[HSE06] CaCu2 (Imma), on the lattice of CaAu2: density of states N(E) averaged over approximately EF ± 0.2 eV = 0.334 states/eV per atom
[LAK] Ga1 Mg1 Pt2 (#123), on the lattice of Pt2AgGa: density of states N(E) averaged over approximately EF ± 0.2 eV = 0.241 states/eV per atom, average vF = 9.166 10⁵ m/s
[HISS] Au2 Ge1 La1 Si1 (#107): density of states N(E) averaged over approximately EF ± 0.2 eV = 0.217 states/eV per atom, G_VRH = 57.70 GPa, Hill-averaged Young's modulus = 147.9 GPa, elastic tensor component C11 = 188.9 GPa, elastic tensor component C12 = 51.07 GPa, elastic tensor component C13 = 89.14 GPa
[PBEsol] YPt4In (F-43m): density of states N(E) averaged over approximately EF ± 0.2 eV = 0.571 states/eV per atom, G_VRH = 66.91 GPa, Hill-averaged Young's modulus = 179.2 GPa, elastic tensor component C11 = 246.9 GPa, elastic tensor component C12 = 154.8 GPa, elastic tensor component C44 = 85.98 GPa
[LDA] C1 Si1 Ta2 (#26): density of states N(E) averaged over approximately EF ± 0.2 eV = 0.317 states/eV per atom
[HSEsol] InSnSb (P3m1): density of states N(E) averaged over approximately EF ± 0.2 eV = 0.336 states/eV per atom, average vF = 10.27 10⁵ m/s, G_VRH = 26.70 GPa, Hill-averaged Young's modulus = 66.60 GPa, elastic tensor component C11 = 82.94 GPa, elastic tensor component C12 = 16.53 GPa
[r2SCAN+rVV10] Co1 Ni1 Sb4 W2 (#164): density of states N(E) averaged over approximately EF ± 0.2 eV = 0.433 states/eV per atom
[PBEsol] Hf1 Rh2 Sc2 (#164): density of states N(E) averaged over approximately EF ± 0.2 eV = 0.665 states/eV per atom, G_VRH = 44.24 GPa, Hill-averaged Young's modulus = 118.5 GPa, elastic tensor component C11 = 188.9 GPa, elastic tensor component C12 = 94.65 GPa, elastic tensor component C13 = 100.5 GPa
[vdW-DF2] Ga2 N1 Ti6 (#164): density of states N(E) averaged over approximately EF ± 0.2 eV = 1.137 states/eV per atom
[GFN1-xTB (tight binding)] C1 Ge3 Si2 (#156), +1% biaxial strain in the (10-10) plane, other dimensions held: density of states N(E) averaged over approximately EF ± 0.2 eV = 0.136 states/eV per atom, strain energy per atom = 2.311 meV per atom, average in-plane stress (σxx + σyy)/2 (tensile > 0) = 1.868 GPa
[PBEsol] ordered NbW₀.₅Mo₁.₅ (#35): density of states N(E) averaged over approximately EF ± 0.2 eV = 0.569 states/eV per atom, G_VRH = 99.91 GPa, Hill-averaged Young's modulus = 264.5 GPa, unscreened plasma energy averaged over polarisation directions = 6.870 eV, orientation-averaged ρλ product = 8.120 10⁻¹⁶ Ω m², Hill-averaged Poisson ratio = 0.324
[HSEsol] ordered Sn₀.₈₇₅Si₀.₁₂₅ (#160), -0.75% biaxial strain in the (11-20) plane: density of states N(E) averaged over approximately EF ± 0.2 eV = 0.032 states/eV per atom, strain energy per atom = 1.188 meV per atom, average in-plane stress (σxx + σyy)/2 (tensile > 0) = -0.801 GPa
[PBEsol] ordered PbGe₀.₅Si₃.₅ (#160): density of states N(E) averaged over approximately EF ± 0.2 eV = 0.133 states/eV per atom
[LDA] Si4C3Ge (P-43m), -3% biaxial strain in the (001) plane (remark: doubtful: the k-mesh, or the interpolation on it, may be too coarse): density of states N(E) averaged over approximately EF ± 0.2 eV = 0.141 states/eV per atom
[PBEsol] In1 Mn1 Pd2 (#225): density of states N(E) averaged over approximately EF ± 0.2 eV = 0.474 states/eV per atom, average vF = 7.042 10⁵ m/s, spin polarisation in the vicinity of the Fermi level = -22.24 %, maximum atom-resolved spin moment = 3.867 Bohr magnetons [experimental value: ordered moment 4.3 μB (cubic, for Mn, 4.2 K)]
[r2SCAN+SOC] MnSb2 (I4/mcm): density of states N(E) averaged over approximately EF ± 0.2 eV = 0.476 states/eV per atom, maximum atom-resolved spin moment = 3.758 Bohr magnetons, largest magnitude of the atomic orbital moment μL = 0.026 Bohr magnetons [experimental value: MnSb2 (Pnnm): ordered moment 2.7 μB (for Mn, 4 K, powder neutron diffraction)]